DFT-r2SCAN predicts that trigonal ZrTiSi₂O₈ (P321, no. 150) (P321 order with 100% unlike pairs) has a mean atomic volume of 19.4 Å³ per atom.
SevenNet-0 (machine-learned potential) predicts that hexagonal Nb₃Te₄ (P6₃/m, no. 176) (-3% uniaxial strain along [1-100], other dimensions held) has a ΔE vs. the undeformed cell of 6.288 meV atom⁻¹ and an applied uniaxial stress (σ > 0 for tension) of -2.603 GPa.
r²SCAN+rVV10 gives YInGa2N4 (Pmmm) (remark: doubtful) a density of states N(E) averaged over approximately EF ± 0.2 eV of 0.083 states/eV per atom.
GFN1-xTB (tight binding) predicts that orthorhombic Si₂CN₄ (Aea2, no. 41) has a mean atomic volume of 14.3 Å³ per atom.
TPSS predicts that MnCo (P-6m2) (-3% uniaxial strain along [0001]) has a density of states N(E) averaged over approximately EF ± 0.2 eV of 1.239 states/eV per atom and a Fermi-surface average of vF of 3.222 10⁵ m/s.
PBE0@PBE gives tetragonal ordered Mg₀.₅Zn₀.₅O (P4/mmm, no. 123) (-3% biaxial strain in the (001) plane) a calculated band gap Eg of 4.43 eV. When Mg0.5Zn0.5O (alloy, P63mc) is measured, the band gap is 4.5 eV (film).
DFT (LDA) predicts that Sn2SiGe3 (P3m1) has a calculated band gap Eg of 0.00 eV.
HSE06@PBE predicts that ilmenite-type LN (R3̄, no. 148) (at 4 GPa) has a calculated smallest direct gap of 5.875 eV. Experiment gives LiNbO3 (R3c) at ambient pressure a smallest direct gap of 4.0 eV (single crystal, 298 K, direct transition).
MACE-MPA-0 (machine-learned potential) predicts that tetragonal MnCo₃ (P4/mmm, no. 123) has a mean atomic volume of 11.5 Å³ per atom.
HSEsol gives rhombohedral Mn₂NCl (R3̄m, no. 166) (remark: not the ground state) a net magnetization of 2.29 μ_B/atom.
r²SCAN+D3(BJ) predicts that a sheet of CaCl2 (-1.5% uniaxial strain in its plane, at right angles to a shortest lattice vector) has an electron affinity (EA) of 2.20 eV.
DFT-PBE predicts that a sheet of Ge2SSe (+2.4% biaxial strain in its plane) has a calculated smallest direct gap of 1.525 eV.